DFT results

Q: What does DFT-PBE give for tetragonal NbKO₃ (+2.4% uniaxial strain along [100])?
A: The calculated smallest direct gap is 2.228 eV.

In the lab, ScN (rock-salt, Fm-3m) at ambient pressure shows a smallest direct gap of 2.1 eV.
Q: What does GLLB-SC give for hexagonal scandium nitride ScN in #194 (at 10 GPa)?
A: The calculated smallest direct gap is 2.390 eV.

Experiment gives In0.5Ga0.5N (alloy, wurtzite, P63mc) a band gap of 1.75 eV (film, 295 K, optical absorption).
Q: What does HSE06@PBE give for tetragonal ordered In₀.₅Ga₀.₅N in #115 (+0.5% biaxial strain in the (001) plane)?
A: The calculated smallest direct gap is 1.340 eV.

Experimentally, unstrained TiBaO3 (Pm-3m) has a band gap of 3.41 eV (thermal gap from high-temperature equilibrium conductivity (above 600 C), conductivity minimum vs PO2).
Task: estimate the B3LYP result for cubic TiBaO₃ (+1.2% biaxial strain in the (001) plane).
Answer: calculated smallest direct gap 3.379 eV